With r2SCAN+rVV10, we obtain for K2MgTe2 (space group P-4m2) an average volume per atom of 34.9 Å³/atom.
With HSE, we obtain for PbGa8Ti7O28 (space group P1) an average volume per atom of 12.9 Å³/atom.
Calculations on LiPr4AgO8 (space group Cmmm) with r²SCAN yield an average volume per atom of 14.3 Å³/atom.
Calculations on AuSbP2F12 (space group Cmce) with HSE06+D3 yield an average volume per atom of 16.2 Å³/atom. Measurements on AuSbP2F12 (P21/c) find a volume of 18.64 Å³/atom (diffraction).